DFT results

Calculations on CaInP [No. 156] with GGA-PBEsol yield a volume of 25.2 Å³/atom.
With HSE, we obtain for RbMgSbCl6 [P312] a volume of 32.3 Å³/atom.
With r2SCAN+D3(BJ), we obtain for ordered GaSe0.75S0.25 [No. 186] ((0001) plane strained biaxially by -1.2%) a volume of 23.4 Å³/atom.
With OFR2, we obtain for LiLuSi2O6 [R-3] a volume of 10.4 Å³/atom.
With WC, we obtain for Hf2RuPd [No. 225] a volume of 17.2 Å³/atom.
With r²SCAN, we obtain for Au7Sn [No. 225] a volume of 18.2 Å³/atom.
With GGA-PBEsol, we obtain for SrNi2Al3 [P6/mmm] a volume of 16.9 Å³/atom.
Calculations on Sr2PdPtAg2Ge4 [No. 21] with vdW-DF3-opt1 yield a volume of 20.3 Å³/atom.
With r2SCAN+SOC, we obtain for YNi2Si2 [I4/mmm] a volume of 14.8 Å³/atom. When it is measured, the volume is 14.97 Å³/atom (diffraction).
Calculations on InGeSn4Te6 [No. 12] with r²SCAN yield a volume of 31.0 Å³/atom.
Calculations on NbVMo2Se8 [No. 25] with r2SCAN+D3(BJ) yield a volume of 20.8 Å³/atom.
With r²SCAN, we obtain for 2H-barium nickel trioxide [No. 194] ((10-10) plane strained biaxially by -0.75%) a volume of 13.1 Å³/atom. When unstrained BaNiO3 (P63/mmc) is measured, the volume is 13.20 Å³/atom (diffraction).
With GGA-PBEsol, we obtain for CoPdNi4 [No. 156] (+2.4% [11-20] uniaxial strain) a volume of 11.3 Å³/atom.
With r²SCAN, we obtain for ordered Rb0.5K1.5ZnAsH [No. 6] (-1.2% [001] uniaxial strain) a volume of 26.2 Å³/atom.
With GGA-PBEsol, we obtain for Ta3VO10 [No. 1] a volume of 11.5 Å³/atom.
Calculations on ScIn2 [No. 191] with GGA-PBEsol yield a volume of 22.2 Å³/atom.